DFT results

## LuAlB2O6 (R-3)
HSE06 results
cell volume per atom: 9.5 Å³ per atom

## In3Al5P6As2 (R3m)
GFN1-xTB (tight binding) results
cell volume per atom: 23.3 Å³ per atom

## RuRh8 (I4/mmm), (001)-plane biaxial strain: +1%
GFN1-xTB (tight binding) results
cell volume per atom: 14.4 Å³ per atom

## ZrIrSi (Pnma)
HSE12s results
cell volume per atom: 15.8 Å³ per atom

## Ba2Ru2AsPF2 (Imma)
vdW-DF3-opt2 results
cell volume per atom: 20.0 Å³ per atom

## BaAgAl3 (I4mm)
HSEsol results
cell volume per atom: 22.9 Å³ per atom

## NbW7 (P4/mmm), P = 12 GPa
GFN1-xTB (tight binding) results
cell volume per atom: 16.1 Å³ per atom

## Nb2Ti3Mo4 (P-3m1)
r2SCAN results
cell volume per atom: 16.3 Å³ per atom

## Ta5CuAl4 (P4/mmm)
r2SCAN results
cell volume per atom: 16.2 Å³ per atom

## HfZr2TiN4 (C2)
PBEsol results
cell volume per atom: 11.1 Å³ per atom

## Bi3SbS2Te4 (R3m)
r²SCAN+D3(BJ) results
cell volume per atom: 31.1 Å³ per atom

## chalcopyrite copper thiogallate (I-42d), +1.5% [100] uniaxial strain
r2SCAN results
cell volume per atom: 18.7 Å³ per atom
lab value: unstrained CuGaS2 (I-42d): volume 18.75 Å³/atom (diffraction)

## C6H10N2O4 (Ibam), at 4 GPa
rVV10 results
cell volume per atom: 7.2 Å³ per atom
lab value: C6H10N2O4 (Ibam) at ambient pressure: volume 8.17 Å³/atom (293 K, diffraction)

## Xe (xenon) (P6_3/mmc), P = 2 GPa
rev-vdW-DF2 results
cell volume per atom: 46.1 Å³ per atom

## ZnGeSe3 (R-3)
PBEsol results
remark: doubtful: it relaxed to a cell whose proportions differ from the given one's by over 8%
cell volume per atom: 22.2 Å³ per atom

## PbAg2GeO4 (I222), at 4 GPa
PBEsol results
cell volume per atom: 14.0 Å³ per atom

## Pt2AgCuAl6 (P3m1)
r2SCAN results
cell volume per atom: 16.0 Å³ per atom

## Sn4Ge2S3Te3 (P2/m), P = 4.5 GPa
PET-MAD-S 1.6 (machine-learned potential) results
cell volume per atom: 25.1 Å³ per atom

## BAl3P3As (P3m1)
GFN1-xTB (tight binding) results
cell volume per atom: 19.1 Å³ per atom

## Rb2LaYO4 (P2/m)
SevenNet-0+D3(BJ) (machine-learned potential) results
cell volume per atom: 18.3 Å³ per atom

## GaAlSe3 (Cmc2_1), +2% [001] uniaxial strain
r²SCAN+D3(BJ) results
cell volume per atom: 23.6 Å³ per atom

## MgAu5Ag2 (I4/mmm), (100)-plane biaxial strain: -0.75%
EAM (force field) results
cell volume per atom: 17.1 Å³ per atom

## In3PAsSb (Pm)
PBEsol results
cell volume per atom: 29.2 Å³ per atom

## Zr3PtGa5 (P-62m)
MACE-MPA-0 (machine-learned potential) results
cell volume per atom: 17.7 Å³ per atom

## Y4ZnPdAu2Al8 (Cm), -3% [001] uniaxial strain
r2SCAN results
cell volume per atom: 18.8 Å³ per atom

## rutile niobium(IV) oxide
r2SCAN results
cell volume per atom: 11.8 Å³ per atom
lab value: NbO2 (I41/a): volume 11.72 Å³/atom (diffraction)

## Ca2N2I (C2/c)
PET-MAD-S 1.6 (machine-learned potential) results
cell volume per atom: 20.3 Å³ per atom

## C10H20N6NiO8S2 (P-1), at 0.5 GPa
r²SCAN+D3(BJ) results
cell volume per atom: 8.7 Å³ per atom
lab value: C10H20N6NiO8S2 (P-1) at ambient pressure: volume 9.36 Å³/atom (293 K, diffraction)

## Nb2Ru7 (C2/m)
PET-OMat-S (machine-learned potential) results
cell volume per atom: 15.1 Å³ per atom

## K2HfHF5 (Amm2), P = 16 GPa
r2SCAN results
cell volume per atom: 11.1 Å³ per atom

## AuCu2Al (P4/mmm)
LDA results
cell volume per atom: 13.2 Å³ per atom

## ZnIn2SnAs4 (I-42m)
HSE06 results
cell volume per atom: 26.8 Å³ per atom